- sodium trihydrogen selenite (space group P2₁/c, no. 14), geometry: r2SCAN: PBE0 calculated smallest direct band-gap energy Eg,dir 6.73 eV [experiment: optical gap 4.95 eV (α, single crystal, 293 K, optical absorption edge)]
- skutterudite rhodium triantimonide, geometry: r2SCAN: HISS calculated smallest direct band-gap energy Eg,dir 0.34 eV
- beta-cadmium tellurite (space group Pnma, no. 62), geometry: r2SCAN: r2SCAN0 calculated smallest direct band-gap energy Eg,dir 4.93 eV
- zinc-blende BeSe (space group F-43m), on the r2SCAN structure: r2SCANh calculated smallest direct band-gap energy Eg,dir 5.61 eV [experiment: smallest direct gap 5.5 eV (zincblende, direct gap at zone centre)]
- silver tungstate (space group Pnn2, no. 34): HSE06 calculated smallest direct band-gap energy Eg,dir 3.33 eV [experiment: optical gap 3.22 eV (at an unstated temperature, on a commercial sample)]
- demicheleite-(Cl) (BiSCl) (space group Pnma): LDA calculated smallest direct band-gap energy Eg,dir 1.71 eV [experiment: band gap 1.89 eV (SbSI type)]
- marcasite-type OsAs₂, geometry: r2SCAN: CAM-B3LYP calculated smallest direct band-gap energy Eg,dir 4.13 eV
- HfB2O5 (space group P21/c): HSE06 calculated smallest direct band-gap energy Eg,dir 6.44 eV
- SnP₂S₆ (space group R3, no. 146), at the r2SCAN+rVV10 geometry: evGW0 calculated smallest direct band-gap energy Eg,dir 2.83 eV
- cubic calcium titanate: HSE06 calculated smallest direct band-gap energy Eg,dir 3.93 eV [experiment: CaTiO3 (orthorhombic perovskite, Pnma): smallest direct gap 3.5 eV (Gamma-Gamma, approximate)]
- orthorhombic silver niobate (space group Pbcm, no. 57), geometry: r2SCAN: evGW0 calculated smallest direct band-gap energy Eg,dir 3.75 eV [experiment: band gap 2.8 eV (polycrystal, UV-vis absorption)]
- Dy4GaSbS9 (space group Aea2), on the r2SCAN structure: CAM-B3LYP (remark: 4f levels left out) calculated smallest direct band-gap energy Eg,dir 5.96 eV [experiment: band gap 2.58 eV (orthorhombic)]
- beryllium sulfate (space group I4̄, no. 82): HSE06 calculated smallest direct band-gap energy Eg,dir 9.20 eV
- cesium silver indium chloride double perovskite (space group Fm3̄m, no. 225), at the r2SCAN+rVV10 geometry: LC-ωPBE calculated smallest direct band-gap energy Eg,dir 7.46 eV
- CsDyCdSe3 (space group Cmcm), on the r2SCAN+rVV10 structure: DD-RSH-CAM (remark: 4f levels left out) calculated smallest direct band-gap energy Eg,dir 3.79 eV [experiment: band gap 2.51 eV (single crystal, (001) face)]
- alpha-niobium dioxide: HSEsol calculated smallest direct band-gap energy Eg,dir 1.54 eV
- orthorhombic perovskite strontium hafnate (space group Pnma, no. 62): PBE0 calculated smallest direct band-gap energy Eg,dir 6.62 eV [experiment: SrHfO3 (Pnma): band gap 6.1 eV (film, spectroscopic ellipsometry)]
- TbScO3 (space group Pnma): r2SCANh (remark: 4f levels left out) calculated smallest direct band-gap energy Eg,dir 6.05 eV [experiment: TbScO3 (Pnma): optical gap 5.61 eV (extrapolated as a direct edge, at an unstated temperature, by spectroscopic ellipsometry, on a film)]
- platinum diselenide (space group P3̄m1, no. 164), geometry: r2SCAN: r2SCANh calculated smallest direct band-gap energy Eg,dir 1.29 eV
- Zn₂Mo₃O₈ (space group P6₃mc, no. 186), r2SCAN+U relaxed structure: an optimally tuned hybrid with spin-orbit coupling calculated smallest direct band-gap energy Eg,dir 2.97 eV [experiment: smallest direct gap 1.9 eV (single crystal, photoelectrochemical photocurrent spectrum)]
- EuCdGeSe₄ (space group Ama2, no. 40): HSE06+D3 calculated smallest direct band-gap energy Eg,dir 1.58 eV [experiment: band gap 2.25 eV (orthorhombic)]
- chalcopyrite cadmium tin arsenide (space group I4̄2d, no. 122): HSE06, corrected for spin-orbit coupling calculated smallest direct band-gap energy Eg,dir 0.13 eV [experiment: band gap 0.26 eV (chalcopyrite)]
- eitelite Na₂Mg(CO₃)₂: B3LYP calculated smallest direct band-gap energy Eg,dir 6.93 eV
- rock salt lithium chloride (space group Fm3̄m, no. 225), geometry: r2SCAN: DD-RSH-CAM calculated smallest direct band-gap energy Eg,dir 9.72 eV [experiment: band gap 9.5 eV (NaCl structure, approximate value)]